At the PBE+D3 level, RbLiS$_2$ (No. 156) (remark: doubtful: it includes the strain energy of another functional's geometry) shows a formation energy of -0.84 eV per atom.

At the HSE level, a nanosheet of MnBi$_2$Te$_4$ shows an ionization energy of 5.40 eV.

According to SCAN, Mg$_2$ZnO$_3$ (No. 164) (+0.5% biaxial strain in the (11-20) plane) has a calculated smallest direct gap of 3.797 eV.

According to MACE-MPA-0 (machine-learned potential), Pd$_3$Ni$_3$Zn$_2$N$_2$ (No. 99) has a lowest optical phonon at the zone centre (negative if imaginary) of 57.30 cm⁻¹.

According to MACE-MPA-0 (machine-learned potential), Cr$_2$WAlN$_4$ (No. 156) has a volume of 8.9 Å³ per atom.

According to LDA, ZrMoN2 (P-3m1) (+1.5% biaxial strain in the (11-20) plane) has a calculated band gap of 0.00 eV.

At the AM05 level, Ge2SnTiO6 (P4/mmm) shows a calculated smallest direct gap of 1.928 eV.

According to rSCAN, Co$_2$NiMn (No. 139) (remark: doubtful: it includes the strain energy of another functional's geometry) has a formation energy of -0.03 eV per atom.

At the SevenNet-l3i5 (machine-learned potential) level, In$_2$GaSb$_3$ (No. 156) (-3% uniaxial strain along [0001], other dimensions held) shows an energy relative to the unstrained cell of 5.370 meV/atom and a uniaxial stress, positive in tension of -1.684 GPa.

According to WC, GaAlNAs (P3m1) (-3% biaxial strain in the (0001) plane) has a mean Fermi velocity of 3.979 10⁵ m/s.

According to r2SCAN+rVV10, AgAu$_2$Sn (No. 25) (+1.2% uniaxial strain along [010]) has a density of states within about 0.2 eV of the Fermi level of 0.278 states/eV per atom.

According to PET-OMat-S (machine-learned potential), Nb6C5N (C2/m) has a formation energy of -0.61 eV per atom.

At the LDA level, wurtzite HgSe shows a volume of 27.6 Å³ per atom. As measured, HgSe (F-43m) has a volume of 27.98 Å³/atom (diffraction).

At the rev-vdW-DF2 level, MoSeTe (No. 187) (+3.6% biaxial strain in the (0001) plane) (remark: without LO-TO splitting) shows a highest zone-center phonon of 314 cm⁻¹.

According to PET-OMat-S (machine-learned potential), Al$_2$SbAs (No. 160) (-1.6% biaxial strain in the (0001) plane) (remark: without LO-TO splitting) has a highest zone-center phonon of 353 cm⁻¹.

At the TPSS level, Nb$_2$AsP (No. 44) (+1.6% biaxial strain in the (001) plane) (remark: doubtful) shows a density of states within about 0.2 eV of the Fermi level of 0.166 states/eV per atom and a mean Fermi velocity of 3.250 10⁵ m/s.

According to HSE06@PBE, Ge$_4$SSe$_3$ (No. 6) has a calculated smallest direct gap of 1.579 eV.

According to GW (G0W0 from PBE), PtS (P42/mmc) (+5.4% shear strain between [110] and [001]) has a calculated band gap of 1.19 eV. Experiment gives unstrained PtS (P42/mmc) a band gap of 1.4 eV (powder, diffuse reflectance).

At the PET-OMat-S (machine-learned potential) level, KBiHf$_2$O$_6$ (No. 38) (-0.75% biaxial strain in the (100) plane) shows a volume of 14.2 Å³ per atom.

At the GGA-PBEsol level, AlGaO$_3$ (No. 161) (+2% biaxial strain in the (11-20) plane) shows a strain normal to the (11-20) plane of -1.349 %.

According to mBJ, InAlN$_2$ (No. 8) has a calculated smallest direct gap of 2.090 eV. As measured, Al0.5In0.5N (alloy, wurtzite, P63mc) has an optical gap of 2.56 eV (film, sputtered on sapphire, degenerate n-type 10^20-10^21 cm-3, Burstein-Moss shifted).

According to r²SCAN, Pb2ZrTiO6 (Fm-3m) has a calculated band gap of 2.77 eV.

At the r²SCAN level, Pb6SeTe5 (P-3m1) (+2% uniaxial strain along [11-20]) shows a calculated band gap of 0.88 eV.

At the GGA-PBEsol level, ZrSiC$_2$ (No. 186) (+2% biaxial strain in the (0001) plane) shows an energy relative to the unstrained cell of 10.02 meV/atom and a mean in-plane stress, positive in tension of 5.969 GPa.

According to GGA-PBEsol, In$_2$Ga$_3$AlP$_6$ (No. 8) (at 9 GPa) has a volume of 18.0 Å³ per atom.

At the r²SCAN level, TaNbP2 (Pmm2) (+1.6% uniaxial strain along [010]) shows a calculated band gap of 0.00 eV.

At the CHGNet 0.3.0 (machine-learned potential) level, c-BN (+3% uniaxial strain along [111]) (remark: without LO-TO splitting) shows a highest zone-center phonon of 787 cm⁻¹. Measurements on unstrained BN (zinc blende (cubic), F-43m) find a highest zone-centre phonon of 1056 cm⁻¹ (Raman scattering).

According to GGA-PBEsol, TiAl (P3m1) has a formation energy of -0.11 eV per atom. Measurements on TiAl (P4/mmm) find a formation enthalpy of -75.32 kJ/mol.

According to GGA-PBEsol, SrPbRu$_2$O$_6$ (No. 121) (+1% biaxial strain in the (110) plane) has a lattice constant a of 5.503 Å, a lattice constant c of 8.013 Å, a density of 8.118 g/cm³, a mean distance to the nearest neighbour of 2.093 Å, a shortest distance from O to its first shell of neighbours of 1.968 Å and a longest distance from O to its first shell of neighbours of 2.004 Å.

According to GGA-PBEsol, TaTi7Si8 (Pmmm) has a density of 5.356 g/cm³, a mean distance to the nearest neighbour of 2.603 Å, a lattice constant a of 3.581 Å, a lattice constant b of 7.578 Å, a lattice constant c of 8.462 Å and a mean distance from the Ta site to its 12 nearest neighbours of 2.761 Å.

According to GGA-PBE, Ta2Se8I (I422) has a formation energy of -0.55 eV per atom.

At the GGA-PBEsol level, HfZrTi$_2$O$_8$ (No. 8) shows a formation energy of -3.30 eV per atom.